Compound  Symmetry  System  Theory  Calculated smallest direct gap [eV]  expt.
trigonal HfSSe  P3m1  +1.5% uniaxial strain along [1-100], other dimensions held  GW (G₀W₀@PBE)  2.420  -
monoclinic Al3AsPSb  Cm  +4.5% biaxial strain in the (001) plane, other dimensions held  PBE0  2.419  -
monoclinic O2Zr  C2/m  -  PBE0  7.056  O2Zr (monoclinic, P21/c): smallest direct gap = 5.3 eV (electron energy loss spectroscopy)
ottemannite S3Sn2  Pnma  -  HSEsol  1.136  -